Task: estimate the DFT (PBEsol) result for ordered Al2Se0.5S1.5Te (Cm, No. 8) (remark: doubtful).
Answer: electron effective mass m* 0.35 m_0

Task: estimate the MS0 result for Hf3Te2 (I4/mmm).
Answer: density of states within about 0.4 eV of the Fermi energy 0.591 states/eV per atom

Task: estimate the BEEF-vdW result for the (10-10) surface plane of TiNiSi (P-62m, No. 189) (film thickness 20.9 Å) (remark: doubtful: it includes the strain energy of another functional's geometry).
Answer: surface energy σ 2.6 J/m2

Q: What does HISS give for a (100)-oriented film of CaIrP (film thickness ~8 Å, plane indexed on the ordered lattice, Sr replacing the outermost Ca atoms)?
A: The magnetization M is 0.0 μB per atom.

Q: What does hybrid DFT (HSE06) give for As replacing Si (site 2 of 3) in WGeSi (Fmm2, No. 42) (1/12 substitution)?
A: The substitutional energy is 1.0 eV.

Q: What does GAM give for Cd substituting for Cu (site 1 of 2) in kesterite Cu2ZnGeS4 (I-4) (1 in 8)?
A: The substitutional energy is 0.8 eV.

Task: estimate the optPBE-vdW result for Au6InSn3 (Cmc2_1, No. 36) (remark: doubtful: it includes the strain energy of another functional's geometry).
Answer: enthalpy of formation -0.1 eV atom⁻¹

Task: estimate the PET-MAD-S 1.6 (machine-learned potential) result for YSc2CuAl3Ge2 (Amm2, No. 38).
Answer: B0 89 GPa

Task: estimate the DFT (r2SCAN) result for an ultrathin sheet of ordered SnSe1.5S0.5 (remark: doubtful: the cell and its end members may not have kept one structure).
Answer: E_mix (reference: SnS2 and SnSe2 sheets of the same type) 5.159 meV/atom

Task: estimate the hybrid DFT (HSE06) result for the (11-20) surface of GaAl5 (P-6m2) (4.3 Å film).
Answer: calculated bandgap energy 0.0 eV

Task: estimate the PET-OMAD-S (machine-learned potential) result for Y2AuSi2 (P4/mbm, No. 127).
Answer: B0 87 GPa

Task: estimate the DFT (r2SCAN) result for Ga replacing Zn (next to 3 Au, 4 Pt and 5 Zn) in Pt2AuZn6 (C2/m, No. 12) (1/24 substitution).
Answer: unit-cell parameter a 8.577 Å, lattice constant b 3.846 Å, cell length c 8.262 Å, mean dopant–neighbour distance over the 12 closest atoms 2.763 Å and relative change in volume per atom 0.237 %

Task: estimate the hybrid DFT (HSE06) result for Br replacing S (site 2 of 2) in MgCd2S3 (Immm, No. 71) (1/15 substitution).
Answer: substitutional energy 0.5 eV

Q: What does DFT (PBEsol) give for a neutral H interstitial in Y2AgGa9 (P4/mmm) (24-atom cell)?
A: The largest host-atom relaxation distance is 0.520 Å.

As measured, HfNi2Sn (Fm-3m) has a volume of 15.19 Å³/atom (diffraction).
Task: estimate the BEEF-vdW result for Heusler HfNi2Sn.
Answer: atomic volume 16 Å³ per atom

Q: What does SevenNet-l3i5 (machine-learned potential) give for a neutral C vacancy (site 1 of 2) in HfTa5C6 (C2/m) (36-atom cell, from the pure elements)?
A: The defect formation energy is 0.8 eV.

Task: estimate the hybrid DFT (HSE06) result for ordered Sn0.4Ge0.6Se0.8Te0.2 (Cm, No. 8).
Answer: unit-cell parameter a 14.65 Å, lattice constant b 4.089 Å, cell length c 10.18 Å, mass per unit volume 5.677 g/cc, average nearest-neighbour interatomic distance 2.690 Å and angle β between the conventional lattice vectors a and c 120.4 °

Task: estimate the r2SCAN+rVV10 result for the (110) surface plane of CoNi3Cu2 (P4mm, No. 99) (film thickness 3.5 Å).
Answer: calculated bandgap energy 0.0 eV

Q: What does r2SCAN+SOC give for Ta replacing Ti in Mg2TiIr5B2 (P4/mbm, No. 127) (1/4 substitution) (remark: doubtful: it includes the strain energy of another functional's geometry)?
A: The substitutional energy is 0.6 eV.

Task: estimate the r2SCAN+D3(BJ) result for a neutral Zr vacancy in Sc2ZrAl6 (P6/mmm, No. 191) (supercell of 54 atoms).
Answer: density of states within about 0.4 eV of the Fermi energy 0.353 states/eV per atom

Task: estimate the PET-MAD-S 1.6+D3(BJ) (machine-learned potential) result for Cd2Zn3Se2Te3 (Cm).
Answer: atomic volume 28 Å³ per atom

Q: What does hybrid DFT (HSE06) give for the (11-20) surface plane of AlNbC2 (R-3m, No. 166) (film thickness 4.7 Å)?
A: The density of states within about 0.2 eV of the Fermi energy is 0.317 states/eV per atom.

Task: estimate the DFT (r2SCAN) result for Ga replacing In in YScInAl (P4mm, No. 99) (1/8 substitution).
Answer: density of states within about 0.4 eV of the Fermi energy 0.554 states/eV per atom

Task: estimate the SevenNet-l3i5 (machine-learned potential) result for VPd6CuAu (Cm).
Answer: transverse acoustic velocity vT in polycrystalline form 1.982 km/s and Debye characteristic temperature from elastic data 269.1 K

Task: estimate the GW (G0W0 from r2SCAN) result for Sb6S4Se2Te3 (Cm, No. 8).
Answer: calculated bandgap energy 0.6 eV

Task: estimate the hybrid DFT (HSE06) result for the (001) surface plane of BaPdZn2 (Cmcm, No. 63) (film thickness 15.1 Å) (remark: doubtful: it includes the strain energy of another functional's geometry).
Answer: surface energy σ 0.7 J/m2

Task: estimate the hybrid DFT (HSE06) result for the (10-10) surface plane of Sr2YS3 (P-3m1, No. 164) (film thickness 10.5 Å).
Answer: work function φ 3.3 eV

Q: What does MACE-MPA-0 (machine-learned potential) give for RhTaO4 (P2/c)?
A: The G_VRH is 64.85 GPa, the Hill-averaged Young's modulus is 174.7 GPa, the polycrystalline Poisson's ratio ν (Hill average) is 0.347, the longitudinal sound speed in the polycrystalline material is 5.742 km/s, the transverse acoustic velocity vT in polycrystalline form is 2.777 km/s and the Debye characteristic temperature from elastic data is 412.3 K.

Task: estimate the DFT (PBEsol) result for Ge replacing In in famatinite-type In0.25Ga0.75P (1/4 substitution).
Answer: substitutional energy 1.0 eV

Task: estimate the BLYP result for Ru2IrCuAl2 (P4/mmm, No. 123).
Answer: density of states within about 0.4 eV of the Fermi energy 0.900 states/eV per atom

Q: What does hybrid DFT (HSE06) give for Sc replacing Sr in strontium zinc tungstate (Sr2ZnWO6) (I4/m, No. 87) (1/6 substitution)?
A: The calculated HOMO-LUMO gap is 0.000 eV, the total spin magnetic moment of the cell is 1 μB and the maximum local spin moment is 0.222 μB.

Task: estimate the DFT (PBEsol) result for a (100)-oriented film of SrMnRhGe2 (~8 Å thick, outermost Mn replaced by Ti).
Answer: calculated bandgap energy 0.0 eV